Simulation summary

HSE06@PBE gives HfSn3O8 in I-42m (under 5 GPa) a calculated smallest valence-to-conduction band gap at the same k-point of 3.841 eV.
LDA gives molybdenum sulfide selenide in P-3m1 a calculated smallest valence-to-conduction band gap at the same k-point of 0.756 eV.
r2SCAN predicts that B2SbAs in Pm has a calculated smallest valence-to-conduction band gap at the same k-point of 0.944 eV.
HSE06@PBE gives a sheet of SnTe (-0.75% uniaxial strain in its plane, at right angles to a shortest lattice vector) (remark: doubtful: the k-points may have missed a band edge, or a crossing of bands) a calculated smallest valence-to-conduction band gap at the same k-point of 0.889 eV.
PBEsol predicts that MgCdZn2S4 in P3m1 (-3% uniaxial strain along [0001]) has a calculated smallest valence-to-conduction band gap at the same k-point of 1.690 eV.
HSE06@PBE gives rhombohedral potassium niobate in R3m (+1% [11-20] uniaxial strain, lateral dimensions fixed) a calculated smallest valence-to-conduction band gap at the same k-point of 5.288 eV.
Measurements on CaZn2N2 (P-3m1) find a band gap of 1.9 eV (crystalline CaZn2N2, powder, 300 K, optical absorption). PBEsol gives CaZn2N2 in P-3m1 a calculated smallest valence-to-conduction band gap at the same k-point of 0.765 eV.
PBEsol gives ordered Ge0.4Si0.6 in R3m a calculated smallest valence-to-conduction band gap at the same k-point of 0.973 eV.
PBE predicts that ordered In0.2Ga0.4Al0.4As in Cm ((001) in-plane biaxial strain of +2%, no out-of-plane cell relaxation) has a calculated smallest valence-to-conduction band gap at the same k-point of 0.294 eV.
HSE06@PBE gives ordered Si0.5Ge0.5C7 in Imm2 (biaxially strained by +1.5% in the (001) plane) a calculated smallest valence-to-conduction band gap at the same k-point of 2.707 eV.
r2SCAN predicts that barium selenate in F-43m (lattice fixed to that of BaSO4) has a calculated smallest valence-to-conduction band gap at the same k-point of 4.235 eV.
PBE gives Mg3Zn5O8 in Pm (+2% biaxial strain in the (001) plane) a calculated smallest valence-to-conduction band gap at the same k-point of 1.529 eV.
Measurements on unstrained HfSe2 (1T, P-3m1) find a smallest direct gap of 2.02 eV (reflectivity). GW (G0W0@PBE) gives CdI2-type hafnium diselenide (uniaxially strained by +1.6% along [11-20]) a calculated smallest valence-to-conduction band gap at the same k-point of 2.014 eV.
When GaP (P63mc) is measured, the band gap is 2.19 eV (nanostructure, film, 10 K, photoluminescence excitation). GW (G0W0@PBE) gives wurtzite gallium phosphide a calculated smallest valence-to-conduction band gap at the same k-point of 2.013 eV.
HSEsol gives PbMg2SSe2 in P-3m1 (on the lattice of PbCd2SSe2) a calculated smallest valence-to-conduction band gap at the same k-point of 1.864 eV.
HSE06@PBE gives Ga2AlP2As in P3m1 (-2% uniaxial strain along [1-100]) a calculated smallest valence-to-conduction band gap at the same k-point of 2.300 eV.